At the WC level, CoCu$_{3}$ in No. 65 (+3% strain applied along the [100] axis) shows a N(E) within ~0.2 eV of E$_{F}$ of 0.686 states/eV per atom, an avg. Fermi velocity v$_{F}$ of 3.368 10⁵ m/s, a spin polarization near the Fermi level of -49.53 % and a largest atomic spin magnetic moment of 1.356 μ_B.
At the r2SCAN level, B2 MnPd (+3% (110) biaxial strain) shows a N(E) within ~0.4 eV of E$_{F}$ of 0.458 states/eV per atom and a largest atomic spin magnetic moment of 4.042 μ_B. Experimentally, unstrained MnPd (CuAuI type, P4/mmm) has an ordered moment of 4.4 μB (for Mn, 298 K, neutron diffraction).
At the rev-vdW-DF2 level, SnPt2S3Se3 in P3m1 (-0.75% uniaxial strain along [11-20]) shows a V/N of 21 Å3/atom.
According to HSE06, H$_{3}$NaOW in No. 2 has a computed energy gap of 0.0 eV.
According to LAK, Al$_{2}$HfO$_{6}$Pb in No. 121 has a computed energy gap of 2.9 eV.
At the PBE level, Mg3CdF8 in C2/m shows a computed energy gap of 5.2 eV.
At the r2SCAN level, LiAgC12 in P6/mmm (remark: doubtful: it relaxed to a cell whose proportions differ from the given one's by over 8%) shows a N(E) within ~0.4 eV of E$_{F}$ of 0.172 states/eV per atom.
According to PBEsol, gallium monophosphide in No. 187 has a V/N of 17 Å3/atom. In the lab, GaP (F-43m) shows a volume of 20.24 Å³/atom (diffraction).
According to PBEsol, Au$_{5}$Ba in No. 191 (remark: doubtful) has a c lattice constant of 4.514 Å. In experiments on it, a = 5.69, c = 4.542 Å (diffraction).
According to PET-OMat-S (machine-learned potential), In2SbAs in P-4m2 has a V/N of 33 Å3/atom.
According to rVV10, GeBi4Te7 in P-3m1 (-2.25% uniaxial strain along [1-100], other dimensions held) has a lowest zone-center optical phonon frequency (negative if imaginary) of 11.21 cm⁻¹.
At the PBE level, barium ferroniobate in No. 123 (+3% strain applied along the [100] axis) (remark: not the ground state) shows a magnetic moment per atom of 0.4 μ_B/atom.
At the PBE level, B$_{2}$La in No. 191 (+3% (11$\bar{2}$0) biaxial strain) shows a V/N of 14 Å3/atom.
At the PBE level, HfN in Fm-3m (on the lattice of TiN) shows a c$_{44}$ of 150.9 GPa, a Poisson's ratio ν$_{H}$ in the Hill approximation of 0.301, a longitudinal sound velocity v$_{l}$ (polycrystalline) of 7.336 km/s, a speed of sound (shear waves, polycrystal) of 3.915 km/s and a θ$_{D}$ from the mean sound velocity of 612.5 K. Experimentally, unstrained HfN (B1, Fm-3m) has a Debye temperature of 421 K (calorimetric, computed per mole of metal atoms only, low-temperature specific heat). Experimentally, unstrained HfN (cubic, Fm-3m) has a Poisson's ratio of 0.25.
At the HSEsol level, a sheet of ZrS2 (on the lattice of ZrSe2) shows an EA of 4.9 eV.
According to PBEsol, CaO$_{4}$SrV in No. 107 has a V/N of 12 Å3/atom.
According to PBE, L12 Fe$_{3}$Pt has a N(E) within ~0.2 eV of E$_{F}$ of 1.062 states/eV per atom, an avg. Fermi velocity v$_{F}$ of 3.227 10⁵ m/s, a spin polarization near the Fermi level of -59.25 % and a largest atomic spin magnetic moment of 2.768 μ_B. Experimentally, it has an ordered moment of 2.7 μB (Cu3Au type, for Fe, 4.2 K, atomically ordered).
At the PBEsol level, AsCr$_{2}$Ga in No. 4 shows a magnetic moment per atom of 0.3 μ_B/atom.
According to LDA, ordered Ge$_{0.5}$Sn$_{0.5}$S$_{0.75}$Se$_{0.25}$ in No. 8 has a ΔE$_{f}$ of -0.5 eV/atom.
According to GFN1-xTB (tight binding), SiGe in I-4m2 has a V/N of 23 Å3/atom.
According to RPBE, MgO$_{2}$Sn in No. 6 has a computed energy gap of 1.7 eV.
According to PBE+U, Li2Ni2B2O7 in P-31c has a magnetic moment per atom of 0.0 μ_B/atom.
At the TPSS level, KNSr in No. 131 (remark: doubtful: it includes the strain energy of another functional's geometry) shows a ΔE$_{f}$ of 0.3 eV/atom.
According to PET-MAD-S 1.6+D3(BJ) (machine-learned potential), platinum disulphide in No. 164 (-1.6% (0001) biaxial strain) (remark: doubtful: it relaxed to a cell whose proportions differ from the given one's by over 8%; without LO-TO splitting) has a highest-frequency Γ mode without LO–TO splitting of 363 cm⁻¹. Measurements on PtS2 (P-3m1) find a highest zone-centre phonon of 343 cm⁻¹ (film, Raman).
According to PET-OMat-S (machine-learned potential), AgCl$_{2}$Rb in No. 123 has a bulk modulus B$_{0}$ of 24 GPa.
According to optB88-vdW, ReWS2Se2 in P-6m2, #187 (at 2 GPa) has a spin polarization near the Fermi level of -12.82 % and a largest atomic spin magnetic moment of 0.317 μ_B.
According to PET-MAD-S 1.6 (machine-learned potential), Ca$_{4}$NbScSe$_{8}$ in No. 12 has a V/N of 27 Å3/atom.
At the MEAM (force field) level, TiAl3-type Pt$_{3}$V shows a V/N of 14 Å3/atom. Experimentally, it has a volume of 14.36 Å³/atom (diffraction).
At the PET-OMat-S (machine-learned potential) level, AlGaInP$_{3}$ in No. 156 (remark: without LO-TO splitting) shows a highest-frequency Γ mode without LO–TO splitting of 426 cm⁻¹.
At the PBEsol level, Al$_{2}$In$_{2}$OS$_{5}$ in No. 5 shows an electron band mass of 0.15 mₑ.
According to PET-OMat-S+D3(BJ) (machine-learned potential), ordered W$_{0.5}$Mo$_{0.5}$S$_{1.5}$Te$_{0.5}$ in No. 156 (-1.5% (0001) biaxial strain) has a V/N of 19 Å3/atom.
According to PBEsol, MnOTe in Imm2 (-2% biaxial strain in the (001) plane) has a lattice constant a of 6.742 Å, a unit-cell edge length b of 6.742 Å, a c lattice constant of 9.734 Å, a ρ$_{calc}$ of 5.960 g/cm^3, an average nearest-neighbor distance of 2.154 Å and a minimum distance from Te to its nearest neighbors of 2.643 Å. Experimentally, unstrained MnOTe (phase not stated) has a density of 5.08 g/cm³ (powder).